Simulation summary

With r²SCAN, we obtain for NaAl(CO₃)₂ (space group R-3c) a volume of 9.8 Å³/atom.
Calculations on Sr₃Bi₂Fe₂O₉ (space group Imm2) with r²SCAN+rVV10 yield a volume of 14.7 Å³/atom.
With r²SCAN, we obtain for Zr₄GaP (space group I422) a volume of 19.4 Å³/atom.
Calculations on Mg3MnNi2 (space group Fd-3m) with r²SCAN yield a volume of 15.7 Å³/atom.
Calculations on W₂ReRh (space group Pmm2) (spin-restricted) with r²SCAN yield a volume of 15.1 Å³/atom.
Calculations on Cs₂AgBiBr₆ (space group P4/mmm) with HSEsol yield a volume of 35.5 Å³/atom.
Calculations on CsAlGeO4 (space group I-4) with GGA-PBE yield a volume of 18.8 Å³/atom.
Calculations on Zr₆Os₇Si₅ (space group Imm2) with GGA-PBE yield a volume of 16.3 Å³/atom.
With r²SCAN, we obtain for TeO₂ (space group Pc) a volume of 15.8 Å³/atom. Experiment gives TeO2 (P41212) a volume of 14.66 Å³/atom (diffraction).
With r²SCAN+U, we obtain for Ba2CoRuO6 (space group I4/mmm) a volume of 13.0 Å³/atom.
Calculations on Th₂Fe₈Co₉ (space group R-3m) with r²SCAN yield a volume of 13.5 Å³/atom.
With r²SCAN, we obtain for Ti3Co4SnSi2 (space group P3m1) a volume of 13.8 Å³/atom.
Calculations on KSiBO4 (space group R3) with r²SCAN yield a volume of 12.2 Å³/atom.
With r²SCAN, we obtain for RaSrSnO4 (space group P4/nmm) a volume of 16.1 Å³/atom.
Calculations on Ca₃MgN (space group P2₁/m) with r²SCAN yield a volume of 26.1 Å³/atom.
Calculations on Pd₅Cu₁₀Sn₃ (space group P4mm) with r²SCAN yield a volume of 14.2 Å³/atom.
With r²SCAN, we obtain for ScNiGeH (space group P4/nmm) a volume of 12.2 Å³/atom.
Calculations on TlNbO₃ (space group C2/m) with r²SCAN yield a volume of 16.7 Å³/atom.
With r²SCAN+rVV10, we obtain for Hf₂OsCl₂ (space group I4/mmm) (spin-restricted) a volume of 19.1 Å³/atom.
Calculations on Tl2PtI6 (space group P21/c) with r²SCAN+rVV10 yield a volume of 36.0 Å³/atom.
Calculations on RbOH (space group P31) with r²SCAN yield a volume of 15.4 Å³/atom.
Calculations on LiSbSe2 (space group R-3m) with r²SCAN+rVV10 yield a volume of 22.8 Å³/atom.
Calculations on Co₃Hf₂F₁₅ (space group P2/m) with r²SCAN+U yield a volume of 16.5 Å³/atom.
With r²SCAN, we obtain for CuB9N9I (space group P-6) a volume of 11.8 Å³/atom.